{"formula": "cubic perovskite rubidium trifluorozincate", "sg": "Pm-3m", "xc": "PBE+D3", "mean atomic volume [Å^3/atom]": 14.7, "observed": "RbZnF3 (P63/mmc): volume 14.50 Å³/atom (diffraction)"}
{"formula": "VTaNb2N4", "sg": "P-6m2", "case": "P-6m2 order with 9% unlike pairs", "xc": "PET-OMat-S (machine-learned potential)", "mean atomic volume [Å^3/atom]": 10.5}